Experiment gives SSeW (alloy, P63/mmc) an optical gap of 1.77 eV (1 layer, micro-photoluminescence peak). MS2 predicts that rhombohedral SSeW (space group R3m, rhombohedral) has a computed E_g^dir of 1.858 eV. PW91 predicts that orthorhombic CN4Si2 (space group Aea2, orthorhombic) has a computed E_g^dir of 4.401 eV. As measured, NSc (rock-salt, Fm-3m) has a smallest direct gap of 2.1 eV. HSE gives zinc-blende NSc (space group F-43m, cubic) a computed E_g^dir of 3.655 eV. Experimentally, bulk GaN (zincblende, F-43m) has a band gap of 3.3 eV (0 K). GGA-PBEsol gives the (110) zinc-blende GaN surface (9.5 Å thin film) a computed E_g^dir of 1.658 eV. r²SCAN gives the (010) monoclinic AuI3Rb surface (space group C2/m, monoclinic) (11.8 Å thin film) a computed E_g^dir of 1.006 eV. PBE+D3(BJ) gives a sheet of InSb3Se2Te4 (space group Pm) (1 layer) a computed E_g^dir of 0.692 eV. Experimentally, bulk In0.5Ga0.5Sb (alloy, F-43m) has a band gap of 0.43 eV. GGA-PBEsol gives the (11-20) CuPt-ordered In0.5Ga0.5Sb surface (space group R3m, rhombohedral) (8.9 Å thin film) a computed E_g^dir of 0.874 eV. Measurements on BN (hexagonal layered, P63/mmc) find a smallest direct gap of 6.36 eV (film, 300 K, photocurrent excitation spectroscopy). PBE0@PBE predicts that the (110) cubic BN surface (space group F-43m, cubic) (5.1 Å thin film) has a computed E_g^dir of 5.600 eV. HSE06@PBE gives Sn3Se2S4 (space group P-1) a computed E_g^dir of 1.811 eV. HSEsol gives the (010) orthorhombic ordered Ba0.5Sr0.5ZnOS surface (space group Amm2, orthorhombic) (3.9 Å thin film) a computed E_g^dir of 3.868 eV. HSE06@PBE gives tetragonal Si5Sn (space group I-4m2, tetragonal) a computed E_g^dir of 0.854 eV. As measured, bulk Sb2SeTe2 (R-3m) has a band gap of 0.34 eV (296 K, optical transmission). HSE06+D3(BJ) gives a 2D slab of tetradymite-type Sb2SeTe2 (2 ML) a computed E_g^dir of 0.661 eV.